Simulation summary

PBEsol predicts that GeSi2 [P-3m1] ((0001) biaxial strain, ε = -3%) (remark: without LO-TO splitting) has a highest Γ-point phonon frequency of 517 cm⁻¹.
PBEsol gives ordered Rb0.5Cs0.5ScSe2 [P-6m2] a static relative permittivity of 15.3.
PBEsol+DMFT predicts that CoAgTe4 [P2/m] (at 0.5 GPa) has a highest long-lived on-site d-electron moment in the paramagnetic (PM) phase of 0.116 Bohr magnetons, a max. instantaneous d moment of 1.351 Bohr magnetons and a QP mass enhancement of 1.114.
HSE06 predicts that WRu2Ge [P4/mmm] has a lowest zone-center optical phonon frequency (negative if imaginary) of 104.9 cm⁻¹.
r2SCAN+D3(BJ)-ATM gives CaBiO3 [R3] a direction-averaged hole mass m_h (harmonic mean) of 2.153 m_e.
HSE06 gives NbRu2 [P63/mmc] (remark: doubtful: it includes the strain energy of another functional's geometry) a ΔE_f of 0.06 eV per atom.
RPA@r2SCAN predicts that CaAgInSi2 [I-4m2] has a ΔE_f of -0.11 eV per atom.
PBEsol predicts that Hf2CSb [R-3m] (at the lattice parameters of Ti2CSb) has an intrinsic resistivity at 300 K of 20.1 μΩ·cm.
r2SCAN predicts that Hf4Nb3 [I4/mmm] has a DOS within ~0.2 eV of E_F of 1.567 states/eV per atom.
PBEsol predicts that ordered Sc3Al0.5Ga0.5Si2 [C2/m] ((001) biaxial strain, ε = +1.6%) (remark: without LO-TO splitting) has a highest Γ-point phonon frequency of 385 cm⁻¹.
LDA gives PtRhB2 [I-4m2] (at 4.5 GPa) a DOS within ~0.2 eV of E_F of 0.476 states/eV per atom and a mean Fermi velocity ⟨v_F⟩ of 4.795 10⁵ m/s.
MACE-MPA-0 (machine-learned potential) predicts that K2CaTa2O7 [I4/mmm] has a V/N of 14.7 Å^3/atom.
PET-OMAD-S+D3(BJ) (machine-learned potential) predicts that ordered InP0.8Sb0.2 [Cm] (+2% uniaxial strain parallel to [100]) (remark: without LO-TO splitting) has a highest Γ-point phonon frequency of 331 cm⁻¹.
r2SCAN gives Sc4NbTe4 [C2/m] (at the lattice parameters of Sc4SbTe4) a mean nearest-neighbor separation of 2.818 Å and a ⟨d_NN⟩ (Nb site, 6-fold coordination) of 2.912 Å.
EAM (force field) predicts that nickel (Ni) [Pm-3n] has a V/N of 11.3 Å^3/atom. Measurements on Ni (Fm-3m) find a volume of 10.94 Å³/atom (diffraction).
rigid-ion Morse (force field) gives ordered Mg0.6Zn0.4O [C2/m] (+1.5% (010) biaxial strain, out-of-plane dimension fixed) (remark: without LO-TO splitting) a highest Γ-point phonon frequency of 639 cm⁻¹.
LDA predicts that ZrPt2S2Se4 [P3m1] has a ΔE_f of -0.80 eV per atom.
PBEsol predicts that VRuIrGa [F-43m] (at 3 GPa) has a DOS within ~0.2 eV of E_F of 0.983 states/eV per atom, a mean Fermi velocity ⟨v_F⟩ of 1.646 10⁵ m/s, a degree of spin polarisation around E_F of 75.54 % and a maximum atom-resolved spin moment of 0.905 Bohr magnetons.
r2SCAN predicts that SrZrAu2Zn2 [P-3m1] (remark: doubtful) has a Drude plasma energy ħω_p along the c axis of 2.276 eV and a ρ × λ parallel to the c axis of 40.93 10⁻¹⁶ Ω m².
HSE06 gives MgCd2ZnSe4 [P-42m] a V/N of 26.8 Å^3/atom.
LDA gives half-Heusler TiPtGe [F-43m] (+2% uniaxial strain parallel to [001]) a lowest zone-center optical phonon frequency (negative if imaginary) of 198.2 cm⁻¹.
r2SCAN gives ruthenium monosilicide (RuSi) [Pnma] (at the lattice parameters of NiSi) a DOS within ~0.2 eV of E_F of 0.596 states/eV per atom.
HSE06 predicts that ferroelectric LiNbO3 [R3c] has a calculated E_gap of 5.03 eV. When it is measured, the optical gap is 3.85 eV (optical absorption).
PET-OMAD-S (machine-learned potential) predicts that ordered In0.75Al0.25P0.5As0.5 [Cmm2] has a V/N of 25.4 Å^3/atom.